DFT results

ZnPdLa₄ (P4/mcc); GGA-PBEsol; mean atomic volume 27.5 Å3/atom
GaPd₂BaSb (P4/nmm), (1 0 0) facet, 4.6 Å film; DFT-LDA; electronic density of states near the Fermi level (within about 0.2 eV) 0.538 states/eV per atom
Zr2TaMoC4 (R3m); r²SCAN; electronic density of states near the Fermi level (within about 0.2 eV) 0.316 states/eV per atom
Ga₂SeTe₂ (Cm); r2SCANh; calculated band gap 2.03 eV; vs experimental value: Ga2SeTe2 (defect zincblende with ordered vacancy planes, F-43m): band gap = 1.22 eV (optical transmission and reflectance)
W₄Ti₃ (Fmm2), (0 1 0) facet, 11.3 Å film; AM05; work function φ 4.12 eV
InMn2GaO6 (R3), F substituting for O (3-fold site), 1 in 24; r²SCAN; cell length a 5.153 angstrom; c-axis lattice parameter 14.08 angstrom; average bond length at the dopant site (3 nearest neighbors) 2.145 angstrom; lattice volume change on a per-atom basis 1.285 %
HfCoSi (Pnma), neutral Co interstitial, 24-atom cell; DFT-LDA; electronic density of states near the Fermi level (within about 0.4 eV) 0.624 states/eV per atom
AlFe₂ (I4/mmm), (1 0 1) facet, 13.6 Å film; r²SCAN; specific surface energy 2.31 J/m^2
Co6Mg3AlSi2 (Immm); r²SCAN; crystallographic density Dx 6.149 g/cm3; mean nearest-neighbour distance 2.439 angstrom; cell length a 4.018 angstrom; lattice parameter b 5.687 angstrom; c-axis lattice parameter 12.04 angstrom; average distance from Si to its 8 nearest neighbors 2.440 angstrom
IrV₂WO₈ (Imm2); MACE-MPA-0 (machine-learned potential) (remark: doubtful: it relaxed to a cell whose proportions differ from the given one's by over 8%; without LO-TO splitting); highest optical phonon frequency at Γ 710 cm⁻¹
skippenite (Bi₂Se₂Te), Br substituting for Se (Br_Se), 1 in 14; vdW-DF2; calculated widest gap in the density of states around EF 0.778 eV; calculated gap between the highest occupied and lowest unoccupied levels 0.000 eV; vs experimental value: undoped Bi2Se2Te (alloy, R-3m): band gap = 0.25 eV (ARPES at 10-80 K)
Ni₃CoZr₄ (Pmm2), Y substituting for Zr (Y_Zr) (next to 4 Co and 3 Ni), 1 in 16; HSE (remark: doubtful: it includes the strain energy of another functional's geometry); energy of substitution 0.69 eV